First-principles data

With LAK, we obtain for lonsdaleite-type Sn a mean atomic volume of 38.1 Å³ per atom. In experiments on Sn (I41/amd), the volume is 27.05 Å³/atom (diffraction).
With PET-OMAD-S (machine-learned potential), we obtain for Cs6OBr4 (R-3c) a mean atomic volume of 41.3 Å³ per atom.